With hybrid DFT (HSE06), we obtain for TmOBr [P4/nmm] (remark: 4f levels left out) a calculated least direct gap of 5.72 eV. Calculations on Cs2CuPaSe4 [Fddd] with hybrid DFT (HSE06) yield a calculated least direct gap of 2.16 eV. Calculations on Bi3SbI2Br2 [Cm] with hybrid DFT (HSE06) yield a calculated least direct gap of 1.08 eV. With hybrid DFT (HSE06), we obtain for Er2Cl3 [C2/m] (remark: 4f levels left out) a calculated least direct gap of 1.49 eV. Calculations on AgCrO3 [C2/c] with r²SCAN+U yield a calculated least direct gap of 0.58 eV. Calculations on RbSnBSe3 [Cm] with hybrid DFT (HSE06) yield a calculated least direct gap of 2.97 eV. Calculations on lithium thiophosphate [Pmn21] with DFT (r2SCAN) yield a calculated least direct gap of 3.17 eV. With hybrid DFT (HSE06), we obtain for FeSbS [P21/c] a calculated least direct gap of 1.66 eV. Calculations on Cs4MgSb2 [R-3m] with DFT (PBE) yield a calculated least direct gap of 0.81 eV. With DFT (r2SCAN), we obtain for AgCuZr2F11 [Cmmm] a calculated least direct gap of 1.34 eV. Calculations on MnFeO(PO4) [C2/c] with r²SCAN+U yield a calculated least direct gap of 0.34 eV. With hybrid DFT (HSE06), we obtain for MgTiMo2O6 [Imm2] a calculated least direct gap of 1.75 eV and a density of 5.28 g/cm³. With hybrid DFT (HSE06), we obtain for potassium cyanide [R-3m] a calculated least direct gap of 6.53 eV and a density of 1.80 g/cm³. In experiments on KCN (cubic, Fm-3m), the density is 1.52 g/cm³ (298 K). Calculations on CaAl2Se4 [I422] with r²SCAN+rVV10 yield a calculated least direct gap of 3.51 eV. With r²SCANh, we obtain for Mg3AlN3 [R3m] a calculated least direct gap of 3.29 eV, a density of 2.87 g/cm³ and an energy above competing phases of 72 meV/atom. Experiment gives Mg3AlN3 (hexagonal) a density of 2.8 g/cm³. With HSEsol, we obtain for TlCuSe [P4/nmm] a calculated least direct gap of 1.42 eV, a calculated band gap with spin-orbit coupling of 0.40 eV, a density of 8.53 g/cm³ and an energy above competing phases of -1 meV/atom. When TlCuSe (P4/nmm) is measured, the band gap is 0.56 eV (polycrystal, doped, Arrhenius fit of Hall carrier density). Calculations on CALGO [I4mm] with DFT (PBE) yield a calculated least direct gap of 2.88 eV. When CaGdAlO4 (I4/mmm) is measured, the band gap is 4.5 eV (single crystal). With r²SCANh, we obtain for La2ThN3Cl [R3m] a calculated least direct gap of 2.67 eV, a density of 6.85 g/cm³ and an energy above competing phases of 11 meV/atom. With PBE+U, we obtain for MnVO3 [Cc] a calculated least direct gap of 1.08 eV. With hybrid DFT (HSE06), we obtain for ThSn2O4 [I4/mmm] a calculated least direct gap of 2.27 eV. With hybrid DFT (HSE06), we obtain for MgTi2TaN5 [Cm] a calculated least direct gap of 2.48 eV. With r²SCAN+D4, we obtain for C4H4N2Br2 [P-1] a calculated least direct gap of 4.22 eV. Calculations on ZnAlPSe [Pmc21] with hybrid DFT (HSE06) yield a calculated least direct gap of 3.20 eV and a density of 3.79 g/cm³. Calculations on SeOCl2 [P-1] with r²SCAN+D4 yield a calculated least direct gap of 3.32 eV.